Crystal; Symmetry; Functional; V/N [A^3/atom]; experiment
cubic PdO; F-43m, No. 216; DFT (PBEsol); 13.8; PdO (P42/mmc): volume = 12.23 Å³/atom (diffraction)
orthorhombic Zn2Mg5O7; Immm, No. 71; DFT (PBEsol); 9.5; -